Simulation summary

Ca4Li7Al (P2/m) by PBEsol -> density of states within about 0.4 eV of the Fermi level 0.719 states/eV per atom
HfZrGeSnO8 (I-4), neutral interstitial hydrogen, 24-atom cell, μi = μi(pure element) by PBEsol -> formation energy 2.71 eV
GeBiSbSe4 (R3m) by rev-vdW-DF2 -> calculated widest gap near the Fermi level 0.316 eV, calculated gap between filled and empty levels 0.316 eV
MoSSe (P-3m1), sheet, 1 layer by PBE+D3(BJ) -> cleavage energy 0.54 J/m2
Ge5Si (P3m1), substitutional indium impurity at the silicon site, on 1 of 4 sublattice sites by GFN1-xTB (tight binding) -> calculated gap between filled and empty levels 0.000 eV
hafnium zirconium tin oxide Hf2ZrSnO8 (I-42m) by PBEsol (remark: doubtful: it includes the strain energy of another functional's geometry) -> energy of mixing from HfZrO4 and HfSnO4 in the P-4m2 structure -7.316 meV/atom
yttrium scandium aluminum oxide Y2ScAlO6 (P-6m2), neutral interstitial hydrogen, 30-atom simulation cell by LDA -> net spin moment of the cell 1 μB, largest spin moment on one atom 0.438 μB
Ga4As3P (P-43m) by PBE -> shear modulus (Hill average) 43.14 GPa, Young's modulus (Hill average) 105.9 GPa, highest zone-centre vibration of the computed cell 321.9 cm⁻¹, energy of mixing from GaAs and GaP in the F-43m structure 6.840 meV/atom, Poisson's ratio (Hill average) 0.227, Vickers hardness (empirical estimate) 6.515 GPa
zinc-blende TaC, (110) slab, 3.4-Å-thick slab by revPBE -> calculated band gap 0.00 eV
potassium titanium sulfide KTiS2 (R-3m), (11-20) slab, 7.3-Å-thick slab by PBE -> magnetic moment 0.23 μB/atom
LuSi2TaO8 (I-4), neutral silicon vacancy (site 1 of 2), 24-atom simulation cell by mBJ -> net spin moment of the cell 4 μB, largest spin moment on one atom 0.763 μB
SnSiO4 (P-42_1m), substitutional indium impurity at the tin site, on 1 of 4 sublattice sites by PBE (remark: doubtful) -> net spin moment of the cell 0.356 μB, largest spin moment on one atom 0.073 μB
2H-SiC, (10-10) slab, 10.7 Å thick hydrogen-passivated film by PBE -> ionization potential 4.94 eV
wurtzite GaAs (P6_3mc), (11-20) slab, 8.0-Å-thick slab by PET-OMAD-S (machine-learned potential) -> surface energy 0.58 J/m2 [measured: GaAs (zinc-blende, F-43m): surface energy 0.86 J/m² ((110) face)]
ZrCuSiAs (P4/nmm) by PBEsol -> lattice constant a 3.640 Å, lattice constant c 9.513 Å, density 6.793 g/cm³, mean distance to the nearest neighbour 2.572 Å, shortest distance between two atoms 2.489 Å [measured: a = 3.674, c = 9.571 Å]
TaNbCP (P-6m2) by PBE -> lattice constant a 4.040 Å, lattice constant c 4.676 Å, density 7.962 g/cm³, mean distance to the nearest neighbour 2.332 Å, shortest distance between two atoms 2.332 Å
C (R-3m), nanosheet, 2-layer slab by rev-vdW-DF2 -> cleavage energy 0.38 J/m2
CdZnSSe (P3m1), (11-20) slab, 8.2-Å-thick slab by PBEsol (remark: doubtful: it includes the strain energy of another functional's geometry) -> surface energy 0.26 J/m2
HfMoCN (P3m1), (11-20) surface, 6.0 Å film by MACE-MPA-0 (machine-learned potential) -> surface energy 2.04 J/m2
CuGaTi2O6 (R3), Hg substituting for Ga, 1 in 4 by PBE -> net spin moment of the cell 1 μB, largest spin moment on one atom 0.243 μB
C11b Cr2Al, (100) slab, 5.8-Å-thick slab by PET-OMat-S (machine-learned potential) -> surface energy 2.61 J/m2
alpha-cristobalite-like CO2 (P41212), (100) surface, 4.0 Å film by r2SCAN -> ionization potential 8.39 eV
niobium tungsten sulfide NbWS4 (C2/m), nanosheet, 2-layer slab by r2SCAN+rVV10 -> density of states within about 0.2 eV of the Fermi level 0.392 states/eV per atom
Mg3Zn2CdTe6 (P31m), (10-10) surface, 13.4 Å film by PBEsol -> electron affinity 3.65 eV